Computed values

Formula	Space group	Theory	Remark	ΔE$_f$ [eV per atom]	measured
hexagonal Ti$_4$AsN$_2$S	No. 187	LDA	-	-1.84	-
Cu3Au-type Cu$_3$Pt	-	r²SCAN	-	-0.16	formation enthalpy -43.2 kJ/mol
monoclinic MgB$_2$Se$_2$S$_2$	No. 8	PET-OMat-S+D3(BJ) (machine-learned potential)	-	-0.54	-
orthorhombic InGaZnO$_4$	No. 74	r2SCAN+D4	-	-1.90	-
monoclinic KInSiGeO$_6$	No. 5	PBEsol	-	-2.10	-
trigonal Ca$_2$MgTe$_3$	No. 164	HSE06	doubtful: it includes the strain energy of another functional's geometry	-1.54	-
monoclinic In$_2$AlP$_3$	No. 8	PBEsol	-	-0.06	-
trigonal AlSiO$_3$	No. 162	LAK	doubtful: it includes the strain energy of another functional's geometry	-2.97	-